Simulation summary

NbPdSi [Pnma]
functional: DFT (PBEsol)
ρ_calc: 8.498 g/cc
mean nearest-neighbour distance: 2.496 Å
cell parameter a: 6.404 Å
cell parameter along the b axis: 3.744 Å
c: 7.414 Å
avg. NN distance at the Nb site (15 neighbors): 2.956 Å
experiment: a = 6.43, b = 3.767, c = 7.444 Å (Guinier powder X-ray diffraction, on the paper's own axes)

Li2BiIO6 [Fm-3m]
functional: DFT (r2SCAN)
remark: doubtful: two programs disagree under PBEsol
directionally averaged hole effective mass (harmonic mean): 0.546 m0